DFT results

AlCl3, sheet by LDA → E_vac − E_CBM 2.78 eV
rhombohedral S2W, 2D sheet, 1 layer by r²SCAN+D3(BJ) → E_vac − E_CBM 3.96 eV
MgZn3O4 (R3m), (11-20) surface, 8.1 Å film by LDA → E_vac − E_CBM 4.55 eV
CsCl-type BrCs (Pm-3m), (110) slab, 15.0 Å film by HSE06@PBE → E_vac − E_CBM 0.99 eV
CuPt-ordered AsIn2P (R3m), (11-20) slab, 8.5 Å film by LDA → E_vac − E_CBM 4.29 eV
zinc-blende SZn, (110) slab, 9.6 Å film by PBE → E_vac − E_CBM 3.72 eV [observed: electron affinity = 3.8 eV ((110) face, photoemission ionisation energy minus band gap)]
S2Sn (Fd-3m), (001) slab, 5.2 Å film by HSE06@PBE → E_vac − E_CBM 4.40 eV [observed: S2Sn (2H polytype, hexagonal layered, P-3m1): electron affinity = 4.16 eV (single crystal, (001) face, 300 K, IPES and XPS secondary electron cut-off)]
AsGa2InP2, film, in (100) orientation,, about 8 Å thick (on the ordered crystal's own axes), with Sb for the outermost As by LDA → E_vac − E_CBM 3.96 eV